Calculated properties

formula  space group  case  observed  theory  volume per atom [Å³ per atom]
MoCo2Al3  P4/mmm  -  -  r²SCAN  12.5
TaPt2  Cmcm  -  volume 15.90 Å³/atom (diffraction)  r²SCAN  16.2
CoSnPb  P4/nbm  2 + 2 superlattice  -  GGA-PBEsol  19.0
LaAlY2Ag4  P4/mmm  1 + 1 superlattice  -  GGA-PBEsol  21.7